{"compound": "MgSO4", "space_group": "Cmcm", "system": "+2.4% uniaxial strain along [010]", "method": "GGA-PBEsol", "volume [Å3/atom]": 11, "lab value": "unstrained MgSO4 (Cmcm): volume 10.96 Å³/atom (4 K, diffraction)"}
{"compound": "rhombohedral PbSiBi₂", "space_group": "R3m", "system": "at 2 gigapascals", "method": "LDA", "remark": "doubtful", "mean density of states in a window of roughly ±0.2 eV centred on EF [states/eV per atom]": 0.551, "⟨vF⟩ [10⁵ m/s]": 10.54}
{"compound": "tetragonal PbSrZrSnO₆", "space_group": "P4/mmm", "method": "MACE-MPA-0 (machine-learned potential)", "ΔEf [eV atom⁻¹]": -2.4}
{"compound": "tetragonal SnHfO₄", "space_group": "P4̄2₁m", "method": "GGA-PBEsol", "c33 [GPa]": 407.4, "c44 [GPa]": 96.28, "Poisson's ratio (Voigt–Reuss–Hill average)": 0.302}
{"compound": "Zr2Pb4C3Ge3", "space_group": "P3m1", "method": "r²SCAN", "volume [Å3/atom]": 23}
{"compound": "rhombohedral LaLuAl₂O₆", "space_group": "R32", "method": "HSE06@PBE", "computed VBM–CBM gap [eV]": 7.0}
{"compound": "hexagonal TaNb₅N₆", "space_group": "P6̄m2", "system": "at 20 gigapascals", "method": "GGA-PBE", "lattice parameter a [Å]": 2.926, "c lattice constant [Å]": 16.41, "crystal density [g/cm3]": 9.954, "mean NN distance [Å]": 2.172, "shortest bond length from Nb to its first coordination sphere [Å]": 2.170, "maximum distance from Nb to its first-shell neighbors [Å]": 2.181}
{"compound": "CdZnSe2", "space_group": "R3m", "method": "PET-MAD-S 1.6 (machine-learned potential)", "c44 [GPa]": 17.67, "Poisson's ratio (Voigt–Reuss–Hill average)": 0.331, "aggregate compressional wave velocity VP [km/s]": 3.832, "S-wave velocity of the polycrystalline material [km/s]": 1.924, "Debye temperature from elastic constants [K]": 217.8}
{"compound": "wurtzite boron nitride", "system": "-1% axial strain in the [0001] direction", "method": "GGA-PBEsol", "strain-induced change in total energy [meV atom⁻¹]": 2.062, "applied uniaxial stress (σ > 0 for tension) [GPa]": -10.79}
{"compound": "L12 AuCu₃", "space_group": "Pm3̄m", "method": "MACE-MPA-0 (machine-learned potential)", "volume [Å3/atom]": 14, "lab value": "volume 13.08 Å³/atom (diffraction)"}
{"compound": "BaPb2Sn3O9", "space_group": "P4/mmm", "system": "+4.5% uniaxial strain along [110]", "method": "GGA-PBEsol", "effective mass of electrons [mₑ]": 0.21}
{"compound": "Na3V3RhO8", "space_group": "C2/m", "method": "PBE+U", "net magnetization [μ_B/atom]": 0.1}
{"compound": "CrN", "space_group": "Fm-3m", "system": "on the lattice of NbN", "method": "GGA-PBE", "⟨vF⟩ [10⁵ m/s]": 2.292, "spin polarisation near the Fermi level [%]": 79.52, "highest spin magnetic moment among all atomic sites [Bohr magnetons]": 2.740, "lab value": "unstrained CrN (orthorhombic antiferromagnetic, Pnma): ordered moment 2.36 μB (for Cr, neutron diffraction)"}
{"compound": "orthorhombic Cu₂NiSn", "space_group": "Amm2", "system": "(001) in-plane biaxial strain of +1%", "method": "PET-OMat-S (machine-learned potential)", "volume [Å3/atom]": 14, "lab value": "unstrained Cu2NiSn (Fm-3m): volume 13.26 Å³/atom (diffraction)"}
{"compound": "cubic Ba₂ZnMoO₆", "space_group": "Fm3̄m", "method": "SevenNet-0 (machine-learned potential)", "volume [Å3/atom]": 14}
{"compound": "In2GaAlAs4", "space_group": "Pmm2", "system": "-1.6% biaxial strain in the (100) plane", "method": "PET-MAD-S 1.6 (machine-learned potential)", "strain-induced change in total energy [meV atom⁻¹]": 5.060, "mean in-plane normal stress in the tension-positive convention [GPa]": -2.010}
{"compound": "trigonal YAgMn₃O₈", "space_group": "P3m1", "method": "r²SCAN", "net magnetization [μ_B/atom]": 0.7}
{"compound": "hexagonal close-packed potassium metal", "method": "GGA-PBEsol", "mean density of states in a window of roughly ±0.2 eV centred on EF [states/eV per atom]": 0.745}
{"compound": "β-silicon nitride", "system": "at 15 gigapascals", "method": "HSE06@PBE", "computed VBM–CBM gap [eV]": 6.0, "lab value": "Si3N4 (amorphous) at ambient pressure: band gap 5.0 eV (stoichiometric)"}
{"compound": "monoclinic HfTiIr₂Si₄", "space_group": "Pm", "system": "(001) in-plane biaxial strain of -1%", "method": "PET-MAD-S 1.6 (machine-learned potential)", "volume [Å3/atom]": 15}
{"compound": "monoclinic Ga₆P₂As₃Sb", "space_group": "Cm", "method": "PET-OMAD-S (machine-learned potential)", "volume [Å3/atom]": 23}
{"compound": "orthorhombic copper peroxide", "space_group": "Cmcm", "method": "GGA-PBEsol", "remark": "doubtful: it includes the strain energy of another functional's geometry", "ΔEf [eV atom⁻¹]": -0.1}
{"compound": "monoclinic Pb₈Se₇Te", "space_group": "C2/m", "system": "(100)-plane biaxial strain: +2%, cell clamped out of plane", "method": "GGA-PBEsol", "strain-induced change in total energy [meV atom⁻¹]": 7.687, "mean in-plane normal stress in the tension-positive convention [GPa]": 2.138}
{"compound": "wurtzite gallium(III) nitride", "space_group": "P6₃mc", "method": "GGA-PBE", "crystal density [g/cm3]": 5.909, "mean NN distance [Å]": 1.968, "lattice parameter a [Å]": 3.219, "c lattice constant [Å]": 5.245, "⟨d⟩ from the Ga site to its 4 NNs [Å]": 1.970, "lab value": "density 6.15 g/cm³ (298 K), a = 3.188, c = 5.183 Å (wurtzite)"}
{"compound": "orthorhombic MgHfFe₂Pt₂", "space_group": "Imm2", "system": "(001) in-plane biaxial strain of +1%", "method": "GGA-PBE", "mean density of states in a window of roughly ±0.2 eV centred on EF [states/eV per atom]": 0.725, "spin polarisation near the Fermi level [%]": -29.96, "highest spin magnetic moment among all atomic sites [Bohr magnetons]": 2.453, "strain-induced change in total energy [meV atom⁻¹]": 2.274, "mean in-plane normal stress in the tension-positive convention [GPa]": 2.373}
{"compound": "cubic Cs₂KInI₆", "space_group": "Fm3̄m", "system": "(001) in-plane biaxial strain of +1.2%", "method": "HSE06@PBE", "computed minimum direct band gap [eV]": 2.119}
{"compound": "HfZrS4", "space_group": "P2/m", "method": "WC", "remark": "doubtful", "effective mass of electrons [mₑ]": 0.53}
{"compound": "tetragonal Y₂TiAlO₆", "space_group": "P4/mmm", "method": "GGA-PBEsol", "volume [Å3/atom]": 11}
{"compound": "orthorhombic Zr₃GeO₈", "space_group": "Immm", "method": "SevenNet-l3i5 (machine-learned potential)", "bulk modulus B0 [GPa]": 193}
{"compound": "LaTi2SbO6", "space_group": "Cm", "method": "GGA-PBEsol", "lattice parameter a [Å]": 5.710, "cell length b [Å]": 5.476, "c lattice constant [Å]": 7.909, "crystal density [g/cm3]": 6.102, "mean NN distance [Å]": 1.998, "lattice angle β of the conventional cell [°]": 95.48}
{"compound": "orthorhombic BaSnZr₂O₆", "space_group": "Pmm2", "method": "SevenNet-l3i5 (machine-learned potential)", "Hill-averaged shear modulus GH [GPa]": 51.54, "E_Hill [GPa]": 134.0, "Poisson's ratio (Voigt–Reuss–Hill average)": 0.300, "aggregate compressional wave velocity VP [km/s]": 5.590, "S-wave velocity of the polycrystalline material [km/s]": 2.986, "Debye temperature from elastic constants [K]": 399.5}
{"compound": "In5AlP6", "space_group": "P-4m2", "system": "-1.2% uniaxial strain along [001]", "method": "WC", "effective mass of electrons [mₑ]": 0.07}